DFT results

Within r²SCAN+D3(BJ), Pt4SSe4Te3 in Pm (+1.2% shear strain between [010] and [001]) (remark: doubtful) is found to have a DOS within ~0.4 eV of E_F of 0.256 states/eV per atom.
3R-MoSSe in R3m (-1% uniaxial strain along [11-20]) was studied in r²SCAN, where its harmonic mean of the directional hole effective masses equals 0.751 m_e.
Within MACE-MPA-0 (machine-learned potential), Ba1 C2 Cd1 O6 in R-3m (on the lattice of BaMgC2O6) is found to have a C44 of 12.92 GPa, an isotropic Poisson ratio (VRH) of 0.407, a v_L (polycrystal) of 5.341 km s⁻¹, a transverse sound velocity v_t of the polycrystalline aggregate of 2.112 km s⁻¹ and an elastic Debye temperature θ_D of 304.8 K.
Within PBEsol, S1 Te2 Zn3 in Cmc2_1 is found to have a conduction-band effective mass of 0.11 m_e.
Al3 P1 Sb2 in I4/mmm was studied in PBE, where its DOS within ~0.2 eV of E_F equals 0.458 states/eV per atom.
Within revPBE, Co6 Fe1 Pt1 in P4/mmm (+1.5% biaxial strain in the (110) plane) is found to have a magnetic moment per atom of 1.61 Bohr magnetons per atom.
Within PBEsol, Al1 C2 Cu1 O6 in R-3 (-0.75% biaxial strain in the (0001) plane) is found to have an E_strain of 0.935 meV per atom and a half-trace of the in-plane stress tensor (compression negative) of -2.227 GPa.
Within PBE, ordered GeSe0.5Te0.5 in R-3m is found to have a volume of 25.1 Å³/atom.
Within PBEsol, calcite-type ZnCO3 (+2.25% biaxial strain in the (0001) plane) is found to have a harmonic mean of the directional hole effective masses of 1.671 m_e, an E_strain of 7.883 meV per atom and a half-trace of the in-plane stress tensor (compression negative) of 6.167 GPa.
Within rSCAN, Pd1 Pt1 in Fd-3m (remark: doubtful: it includes the strain energy of another functional's geometry) is found to have an energy relative to the R-3m ordering of 1.572 meV per atom.
Within PBE+U, Cr5 Fe3 O14 in P31m is found to have a length of lattice vector a of 8.571 angstrom and a c-axis lattice parameter of 5.369 angstrom.
Cu1 Na3 O2 in Ibam (-2.4% biaxial strain in the (001) plane) was studied in PBEsol, where its length of lattice vector a equals 5.155 angstrom, its b-axis lattice constant equals 10.20 angstrom, its c-axis lattice parameter equals 6.013 angstrom, its density equals 3.456 g/cc, its average nearest-neighbour interatomic distance equals 2.083 angstrom and its min. Cu–1NN distance equals 1.854 angstrom.
Within PBE+D3(BJ), S4 V1 W1 in P-6m2 (-3% biaxial strain in the (0001) plane) is found to have a magnetic moment per atom of 0.10 Bohr magnetons per atom.
Experimentally, unstrained Fe3O4 (Fd-3m) has an ordered moment of 3.6 μB (single crystal, for Fe, 298 K, B (octahedral) site, possibly 1.2% Ti, room temperature uncertain). cubic Fe3O4 (+2.4% uniaxial strain along [111], other dimensions held) was studied in PBE (remark: not the ground state), where its DOS within ~0.4 eV of E_F equals 0.912 states/eV per atom, its spin polarization around the Fermi energy equals -37.52 %, its largest atomic spin magnetic moment equals 3.931 μB and its uniaxial stress σ (positive in tension) equals 5.271 GPa.
Experimentally, GaN (P63mc) at ambient pressure has a volume of 11.52 Å³/atom (diffraction). Within GFN1-xTB (tight binding), zinc-blende GaN (at 4 GPa) is found to have a volume of 12.4 Å³/atom.
Fe1 Ni1 Pd1 Pt1 in Pmmm (-1.2% biaxial strain in the (010) plane) was studied in SevenNet-0 (machine-learned potential), where its volume equals 13.5 Å³/atom.
Within Stillinger-Weber (force field), ordered Cd0.8Hg0.2Te in R3m is found to have a Voigt–Reuss–Hill shear modulus of 18.73 GPa, an isotropic Young's modulus in the Voigt–Reuss–Hill (VRH) scheme of 49.00 GPa, a C11 of 69.75 GPa, a C12 of 30.23 GPa, a C13 of 27.73 GPa and a C33 of 72.15 GPa.
Mo1 Re1 Te4 in P-6m2 (at 0.5 GPa) was studied in HSE06, where its magnetic moment per atom equals 0.17 Bohr magnetons per atom.
Measurements on In0.5Al0.5N (alloy, wurtzite, P63mc) find an optical gap of 2.56 eV (film, sputtered on sapphire, degenerate n-type 10^20-10^21 cm-3, Burstein-Moss shifted). ordered In0.5Al0.5N in I-42d was studied in HSE06@PBE, where its theoretical E_g equals 2.51 eV.
Ba1 O6 Pb1 Zr2 in Amm2 (+2.4% biaxial strain in the (001) plane) was studied in PET-OMat-S (machine-learned potential), where its volume equals 15.6 Å³/atom.
Measurements on unstrained Cd2 O7 Ta2 (Fd-3m) find a volume of 12.71 Å³/atom (diffraction). Within PBEsol, Cd2 O7 Ta2 in Fd-3m (+3% biaxial strain in the (001) plane) is found to have a volume of 13.2 Å³/atom.
H2 La1 in P4_2/mnm was studied in TPSS (remark: doubtful: it includes the strain energy of another functional's geometry), where its relative energy (fluorite-type polymorph taken as zero) equals 275.8 meV per atom.
Within RPBE, Al2TaNbS8 in C2 (-1.5% biaxial strain in the (001) plane) is found to have a theoretical direct band gap of 1.479 eV.
A sheet of Mo2SSe3 (+0.75% biaxial strain in its plane) was studied in Stillinger-Weber (force field) (remark: without LO-TO splitting), where its highest Γ-point phonon frequency equals 468 cm^-1.